formula & symmetry & system & experiment & method & atomic volume [Å³ per atom] \\
\hline
Ni2AlSi2 & P-3m1 & - & - & MACE-MPA-0 (machine-learned potential) & 13 \\
B19 PdTi & No. 51 & - & PdTi (Pm-3m): volume = 16.08 Å³/atom (diffraction) & HISS & 15 \\
SnZrGe₂O₈ & No. 44 & - & - & GGA-PBEsol & 11 \\
zinc-blende AlSb & - & +1.6% biaxial strain in the (110) plane & unstrained AlSb (F-43m): volume = 28.86 Å³/atom (diffraction) & GGA-PBEsol & 30 \\
Pb3Sn2S3Se2 & R3m & at 1 GPa & - & GGA-PBEsol & 25 \\
BaS & No. 160 & - & BaS (Fm-3m): volume = 32.58 Å³/atom (diffraction) & GGA-PBEsol & 32 \\
In5As4Sb & R3m & - & - & r²SCAN+D4+SOC & 29 \\
NbCo₂Si₂ & No. 139 & +0.8% biaxial strain in the (100) plane & - & GGA-PBEsol & 13 \\
ordered HgSe₀.₇₅Te₀.₂₅ & No. 160 & - & - & DFT-LDA & 30 \\
ZnRb₂GeSe₄ & No. 121 & - & - & r²SCAN+rVV10 & 28 \\
AgLu₂Mg & No. 225 & - & - & r2SCAN meta-GGA & 24 \\
Ga₃AlS₄Te₂ & No. 8 & - & - & MS1 & 26 \\
La₂SrO₂F₄ & No. 139 & - & - & r2SCAN meta-GGA & 15 \\
ZnV₃ & No. 223 & - & - & r2SCAN meta-GGA & 13 \\
PdSr & No. 63 & - & - & MACE-MPA-0 (machine-learned potential) & 28 \\
AgLi₃Br₂ & No. 139 & - & - & MS0 & 21 \\